First-principles data

Within DFT (PBEsol), L12 ScGa3 in Pm-3m is found to have a cell volume per atom of 16.6 Å³/atom. In experiments on it, the volume is 17.17 Å³/atom (diffraction).

Within DFT-LDA, CsCl-type CsI in Pm-3m is found to have a cell volume per atom of 42.6 Å³/atom. As measured, it has a volume of 47.62 Å³/atom (diffraction).

Within r2SCAN meta-GGA, B2 ScAg in Pm-3m (at 7.5 GPa) is found to have a cell volume per atom of 18.5 Å³/atom. In experiments on ScAg (Pm-3m) at ambient pressure, the volume is 19.86 Å³/atom (diffraction).

Within vdW-DF2, bcc Na (biaxial ε_∥ = +0.5%, (110) plane) is found to have a cell volume per atom of 35.6 Å³/atom. Measurements on unstrained Na (Im-3m) find a volume of 37.98 Å³/atom (78 K, diffraction).

Within DFT-LDA, KSnAs (potassium tin arsenide) in P63mc is found to have a cell volume per atom of 29.4 Å³/atom. Measurements on it find a volume of 31.13 Å³/atom (diffraction).

Within DFT (PBE), PtS in P42/mmc (-2% biaxial strain in the (001) plane) is found to have a cell volume per atom of 18.6 Å³/atom. As measured, unstrained PtS (P42/mmc) has a volume of 18.36 Å³/atom (diffraction).

Within vdW-DF-C09, TlBiSe2 in R-3m is found to have a cell volume per atom of 29.4 Å³/atom.

Within SevenNet-l3i5+D3(BJ) (machine-learned potential), 2H-SnS2 (biaxial ε_∥ = +2%, (0001) plane) is found to have a cell volume per atom of 23.0 Å³/atom.

Within r2SCAN meta-GGA, the Ta-W-Cu compound TaW2Cu in F-43m is found to have a cell volume per atom of 15.5 Å³/atom.

half-Heusler TiCoSb was studied in DFT-LDA, where its cell volume per atom equals 15.9 Å³/atom.

Within DFT (PBEsol), face-centered cubic Ba is found to have a cell volume per atom of 58.5 Å³/atom. As measured, Ba (Im-3m) has a volume of 63.44 Å³/atom (300 K, diffraction).

the Ta-Ag-Co compound TaAgCo2 in P4/mmm was studied in DFT (PBE), where its cell volume per atom equals 13.7 Å³/atom.

Ag (at 5 GPa) was studied in r2SCAN meta-GGA, where its cell volume per atom equals 16.6 Å³/atom. Experiment gives Ag (Fm-3m) at ambient pressure a volume of 16.87 Å³/atom (diffraction).

cubic perovskite CsCaCl3 in Pm-3m was studied in DFT (PBEsol), where its cell volume per atom equals 30.6 Å³/atom.

hexagonal close-packed Ti (biaxial ε_∥ = -1.2%, (0001) plane) was studied in spline MEAM (force field), where its cell volume per atom equals 17.1 Å³/atom. In the lab, unstrained Ti (P63/mmc) shows a volume of 17.66 Å³/atom (diffraction).

B2 PdCu was studied in r2SCAN meta-GGA, where its cell volume per atom equals 13.2 Å³/atom. Measurements on it find a volume of 13.34 Å³/atom (diffraction).

SrRh2P2 (strontium rhodium phosphide) in I4/mmm was studied in r²SCAN+rVV10, where its cell volume per atom equals 18.3 Å³/atom.

Within SCAN, GaAs (gallium arsenide) is found to have a cell volume per atom of 22.8 Å³/atom. Experiment gives it a volume of 22.59 Å³/atom (diffraction).

Within DFT-LDA, the Ca-Zn compound CaZn5 in P6/mmm is found to have a cell volume per atom of 15.8 Å³/atom.

Within DFT (PBEsol), body-centered cubic Li (biaxial ε_∥ = -3%, (001) plane) is found to have a cell volume per atom of 20.2 Å³/atom. In experiments on unstrained Li (Im-3m), the volume is 21.61 Å³/atom (293 K, diffraction).

Within DFT-LDA, CsCl-type CsBr is found to have a cell volume per atom of 35.7 Å³/atom.

Within vdW-DF-cx, Li2HI in P4/mmm is found to have a cell volume per atom of 21.3 Å³/atom.

Within DFT-LDA, CsCl-type AgCd (-1.2% strain applied along the [111] axis) is found to have a cell volume per atom of 17.0 Å³/atom. Experiment gives unstrained AgCd (Pm-3m) a volume of 18.46 Å³/atom (diffraction).

Within DFT (PBEsol), rock-salt MgS is found to have a cell volume per atom of 17.4 Å³/atom. In experiments on it, the volume is 17.61 Å³/atom (diffraction).